DFT results

Task: estimate the DFT (PBEsol) result for KCdSb (P4/nmm).
Answer: volume 31.1 Å³ per atom

Q: What does PET-OMat-S (machine-learned potential) give for Ca3AsSb (Pm-3m) (-1.2% uniaxial strain along [110])?
A: The volume is 33.0 Å³ per atom.

Q: What does r2SCAN meta-GGA give for TaVWN3 (Amm2)?
A: The volume is 9.9 Å³ per atom.

Experiment gives SrTl (Pm-3m) a volume of 32.92 Å³/atom (diffraction).
Task: estimate the DFT (PBEsol) result for SrTl (Pm-3m).
Answer: volume 32.6 Å³ per atom

Task: estimate the DFT (PBEsol) result for CsNaF2 (R-3m).
Answer: volume 18.8 Å³ per atom

Experiment gives unstrained TiO2 (Pbca) a volume of 10.72 Å³/atom (diffraction).
Q: What does DFT (PBE) give for brookite (titanium dioxide) (-1.5% biaxial strain in the (100) plane)?
A: The volume is 10.8 Å³ per atom.

Task: estimate the PET-OMat-S (machine-learned potential) result for PtNiGeSi (Pm) (-0.75% uniaxial strain along [010]).
Answer: volume 14.2 Å³ per atom

Q: What does CHGNet 0.3.0+D3(BJ) (machine-learned potential) give for Mg3SeTe2 (P3m1) (-1% biaxial strain in the (0001) plane)?
A: The volume is 30.1 Å³ per atom.